Task: estimate the GGA-PBEsol result for BaSrBiCl (P4/mmm).
Answer: average volume per atom 36.6 A^3/atom

Task: estimate the PET-OMAD-S (machine-learned potential) result for Hg5STe4 (Imm2).
Answer: average volume per atom 32.5 A^3/atom

Task: estimate the revPBE result for ZrSn2GeO8 (I-4).
Answer: average volume per atom 11.6 A^3/atom

Task: estimate the GGA-PBE result for orthorhombic FeTe2.
Answer: average volume per atom 21.2 A^3/atom
Experiment gives it a volume of 21.44 Å³/atom (diffraction).